DFT results

BaCaCuBiO5 in P4mm / r2SCAN+D3(BJ)-ATM / maximum spin magnetic moment on a single atom 0.000 μ_B
RhNi4 in I4/mmm, No. 139, (0 0 1)-oriented surface, 8.7 Å film / r2SCAN+rVV10 / computed band gap 0.00 eV
LaPbSbO6 in P312, No. 149, neutral V_O defect, 27-atom cell, from the pure elements / AM05 (remark: doubtful: it includes the strain energy of another functional's geometry) / defect formation energy 2.28 eV
V4Mo3Fe in P4/mmm, neutral Fe-on-Mo antisite (8-fold site), 32-atom cell, from the pure elements / DFT-PBEsol / defect formation energy 0.01 eV
zinc blende AlAs in F-43m, No. 216 / WC / computed widest DOS gap near the Fermi level EF 1.327 eV / computed electronic gap between occupied and empty levels 1.327 eV [experiment: band gap 2.16 eV]
PdZn3 in I4/mmm, No. 139, (1 0 0)-oriented surface, 7.4 Å film / optB88-vdW (remark: doubtful: it includes the strain energy of another functional's geometry) / surface energy σ 1.29 J m-2
Fe3O4 in I4_1/amd, No. 141 / v2-sregTM / density of states within about 0.4 eV of the Fermi energy 0.650 states/eV per atom / spin polarisation in the vicinity of the Fermi level -56.21 % / maximum spin magnetic moment on a single atom 3.987 μ_B [experiment: Fe3O4 (Fd-3m): ordered moment 3.7 μB (powder, for Fe, 298 K, B (octahedral) site, room temperature uncertain)]
Na2MgH4S2O8 in P-1, No. 2 / HSE06+D3(BJ) / computed widest DOS gap near the Fermi level EF 6.756 eV / computed electronic gap between occupied and empty levels 6.756 eV